First-principles data

| Formula | Symmetry | System | Theory | Remark | Result | measured |
|---|---|---|---|---|---|---|
| Sb2Se2Te | R-3m, No. 166 | - | r²SCAN+D3(BJ) | - | lowest optical-branch frequency at the BZ center (negative for an imaginary mode) 52.70 1/cm | - |
| MgCaSrAs2 | Cmc21, No. 36 | - | HSE06 | - | enthalpy of formation -1.23 eV atom⁻¹ | - |
| NiAs-type niobium monosulfide | - | +2% strain applied along the [1-100] axis | PBEsol+DMFT | - | long-time d-shell moment in the paramagnet (maximum over sites) 0.123 μB; largest instantaneous d-shell magnetic moment 1.695 μB; quasiparticle mass enhancement 1.129 | - |
| Cd2Pt2La | I4/mmm, No. 139 | at the lattice parameters of LaPt2Sn2 | rev-vdW-DF2 | - | N(E) within ~0.2 eV of EF 0.657 states/eV per atom | - |
| Pb2SrO2I2 | C2/m, No. 12 | - | r²SCAN+rVV10 | without LO-TO splitting | highest Γ-point phonon frequency 417 1/cm | - |
| SrRu2O6 | P-31m | +1.6% biaxial strain in the (10-10) plane, other dimensions held | HSE06 | doubtful: the cell isn't fully relaxed | calculated E_gap 0.00 eV | unstrained SrRu2O6 (P-31m): band gap = 0.4 eV (single crystal, 10 K, Ru L3 RIXS) |
| In2Sb | P63/mmc, No. 194 | at the lattice parameters of In2Bi | r2SCAN | doubtful | N(E) within ~0.2 eV of EF 0.366 states/eV per atom | - |
| CuCa2O2I | R-3m, No. 166 | - | PET-OMAD-S+D3(BJ) (machine-learned potential) | - | lowest optical-branch frequency at the BZ center (negative for an imaginary mode) 69.60 1/cm; orientation-averaged phonon thermal conductivity at 300 K 4.420 W/m-K; κL (⊥ c, 300 K) 4.845 W/m-K; lattice thermal conductivity κL along c at 300 K 3.568 W/m-K; average lattice thermal conductivity of the isotopically pure crystal at 300 K 4.454 W/m-K | - |